Simulation summary

Q: What does DFT-PBE give for a nanosheet of GaSbBr6 (biaxial strain ε∥ = +3%)?
A: The electron affinity is 4.57 eV.

Q: What does DFT (LDA) give for orthorhombic Hg3CdSTe3 (No. 25)?
A: The lowest optical phonon at the zone centre (negative if imaginary) is 20.25 cm⁻¹.

Q: What does DFT-PBE give for Sc3InN4 (C2/m) (-0.75% uniaxial strain along [001])?
A: The lattice constant a is 14.04 Å, the lattice constant b is 3.238 Å, the lattice constant c is 10.57 Å, the density is 5.371 g/cm³, the mean distance to the nearest neighbour is 2.240 Å and the shortest distance from N to its first shell of neighbours is 2.202 Å.

Task: estimate the PBE+D3 result for orthorhombic Hg3TlO2 (No. 51).
Answer: volume 24.2 Å³/atom

Q: What does DFT (r2SCAN) give for monoclinic Bi2Cd2S4IBr (No. 8) ((001) in-plane biaxial strain of +2.4%)?
A: The lattice constant a is 13.57 Å, the lattice constant b is 4.169 Å, the lattice constant c is 9.617 Å, the density is 5.977 g/cm³, the mean distance to the nearest neighbour is 2.651 Å and the shortest distance from Cd to its first shell of neighbours is 2.569 Å.

Q: What does PBE+D3(BJ) give for rock-salt NaH (+1.2% axial strain in the [001] direction)?
A: The calculated band gap is 3.85 eV.

Task: estimate the DFT-PBE result for monoclinic Ni3MoGe2Si2 (No. 6) (at the lattice parameters of CoNi3Ge2Si2).
Answer: density of states within about 0.2 eV of the Fermi level 0.493 states/eV per atom

Task: estimate the MACE-MPA-0 (machine-learned potential) result for tetragonal GeSi2 (No. 119).
Answer: bulk modulus 78 GPa

Q: What does DFT-PBEsol give for hexagonal Al3PAs2 (No. 186) (at the lattice parameters of Ga3PAs2)?
A: The calculated band gap is 1.51 eV.

Task: estimate the MACE-MPA-0 (machine-learned potential) result for monoclinic PdPtTe2Se2 (No. 6) (+2.4% axial strain in the [010] direction).
Answer: volume 23.6 Å³/atom

Task: estimate the PET-OMat-S+D3(BJ) (machine-learned potential) result for Hf3Si3N8 (C2).
Answer: volume 11.6 Å³/atom

Task: estimate the DFT-PBEsol result for rhombohedral ordered PbS0.5Se0.5 (No. 166).
Answer: bulk modulus 57 GPa

Task: estimate the PET-OMat-S (machine-learned potential) result for orthorhombic Ni3W4 (No. 42) (remark: without LO-TO splitting).
Answer: highest zone-center phonon frequency 256 cm-1

Task: estimate the PET-OMat-S (machine-learned potential) result for MgGeSi2As4 (I-4).
Answer: lowest optical phonon at the zone centre (negative if imaginary) 61.13 cm⁻¹

Q: What does DFT (LDA) give for rock-salt YSe ((001) in-plane biaxial strain of +2.4%)?
A: The lowest optical phonon at the zone centre (negative if imaginary) is 191.0 cm⁻¹.

Task: estimate the WC result for yuanjiangite (SnAu) ((11-20) in-plane biaxial strain of -3%).
Answer: volume 22.1 Å³/atom
Experimentally, unstrained SnAu (P63/mmc) has a volume of 22.35 Å³/atom (diffraction).

Q: What does DFT (r2SCAN) give for gamma-Ge3N4 ((001) in-plane biaxial strain of +1.5%)?
A: The energy relative to the unstrained cell is 5.742 meV/atom and the mean in-plane stress, positive in tension is 6.044 GPa.

Q: What does DFT-PBE give for skutterudite NiSb3 (at the lattice parameters of RhSb3)?
A: The lowest optical phonon at the zone centre (negative if imaginary) is 61.12 cm⁻¹.

Q: What does GW (G₀W₀@PBE) give for TlGaSSe (P3m1) (remark: doubtful: the step to a band edge, which was taken from another method's bands, may not hold here)?
A: The calculated smallest direct gap is 0.434 eV.

Q: What does DFT-PBE give for Mg2Mn2N (P4/mmm) (+1.5% uniaxial strain along [100], other dimensions held) (remark: not the ground state)?
A: The calculated band gap is 0.00 eV.

Q: What does DFT-PBEsol give for a sheet of ScSbSeTe2 (+2.4% biaxial strain in its plane) (remark: doubtful)?
A: The electron affinity is 5.16 eV.

Task: estimate the SevenNet-0 (machine-learned potential) result for rhombohedral HfTi2PbO6 (No. 155).
Answer: volume 12.0 Å³/atom

Task: estimate the DFT (LDA) result for LiPdGa2 (P4/mmm) (P4/mmm order with 33% unlike pairs).
Answer: density of states within about 0.4 eV of the Fermi level 0.287 states/eV per atom

Q: What does PET-MAD-S 1.6 (machine-learned potential) give for delafossite TaAgN2 ((11-20) in-plane biaxial strain of +0.5%)?
A: The energy relative to the unstrained cell is 0.845 meV/atom and the mean in-plane stress, positive in tension is 2.008 GPa.

Task: estimate the optB88-vdW result for a nanosheet of ordered W0.5Mo0.5Te2.
Answer: hole mass (harmonic mean over directions) 0.551 m_e

Task: estimate the DFT-PBE result for trigonal Sn2Cu2CeLa (No. 164) ((11-20) in-plane biaxial strain of +1.5%).
Answer: lattice constant a 4.626 Å, lattice constant c 8.154 Å, density 7.159 g/cm³, mean distance to the nearest neighbour 2.868 Å, shortest distance from La to its first shell of neighbours 3.390 Å and longest distance from La to its first shell of neighbours 3.489 Å

Task: estimate the DFT-PBEsol result for tetragonal Mn2CsP2 (No. 139) ((001) in-plane biaxial strain of -1.6%).
Answer: net magnetic moment 0.69 μB/atom

Q: What does revTPSS give for Laves phase Bi2Rb ((001) plane strained biaxially by +2%, remaining dimensions unchanged) (remark: doubtful: the k-mesh, or the interpolation on it, may be too coarse)?
A: The density of states within about 0.2 eV of the Fermi level is 0.661 states/eV per atom.

Task: estimate the DFT-PBE result for trigonal GaSc2Y3N6 (No. 156).
Answer: hole mass (harmonic mean over directions) 0.557 m_e

Q: What does PBE0@PBE give for monoclinic Bi2Y2Se3Te3 (No. 8) ((100) in-plane biaxial strain of -4.5%)?
A: The calculated smallest direct gap is 2.113 eV.

Task: estimate the DFT-PBEsol result for orthorhombic NiCoPAs (No. 25).
Answer: formation energy -0.42 eV/atom

Q: What does DFT (LDA) give for hexagonal TaN (No. 186)?
A: The density of states within about 0.2 eV of the Fermi level is 0.214 states/eV per atom, the mean Fermi velocity is 3.375 10⁵ m/s, the shear modulus (Hill average) is 70.34 GPa, the Young's modulus (Hill average) is 194.5 GPa, the energy relative to the P-62m structure is 476.8 meV/atom and the Poisson's ratio (Hill average) is 0.383.
Experiment gives TaN (hexagonal) a Young's modulus of 590 GPa.